* WTiMo2Te8 in Pm, No. 6: LDA computed E_g 0.0 eV
* ZnCd3O4 in Pm-3m: PBE+U computed E_g 0.0 eV; vs expt.: ZnCd3O4 (alloy, Fm-3m): optical gap 2.8 eV
* cubic perovskite RbMgF3: GW (G0W0@PBE) computed E_g 11.3 eV
* Sr2HfSnO6 in Fm-3m, No. 225, pressurized to 2 GPa: PBE0@PBE computed E_g 6.4 eV